Calculated properties

We ran r2SCAN0 on ErCl3 in C2/m and found that its unit-cell edge length a is 6.824 Å, its b lattice parameter is 11.788 Å, its unit-cell edge length c is 6.581 Å and its angle between the a and c axes is 109.66 °.
We ran HSE06 on orthorhombic dysprosium(III) sulfide (Dy2S3) in Pnma and found that its unit-cell edge length a is 7.287 Å, its b lattice parameter is 3.873 Å and its unit-cell edge length c is 15.130 Å. Measurements on it find a = 7.282, b = 3.878, c = 15.14 Å (295 K, powder X-ray diffraction, on the paper's own axes).
When orthorhombic lithium thiogallate is calculated with LAK, the unit-cell edge length a is 6.587 Å, the b lattice parameter is 7.881 Å and the unit-cell edge length c is 6.294 Å. As measured, LiGaS2 (Pna21) has a = 6.516, b = 7.864, c = 6.221 Å (powder X-ray diffraction, on the paper's own axes).
When monoclinic Nb2Cs3AsSe11 in Cc is calculated with rev-vdW-DF2, the unit-cell edge length a is 15.214 Å, the b lattice parameter is 13.792 Å, the unit-cell edge length c is 10.188 Å and the angle between the a and c axes is 97.89 °.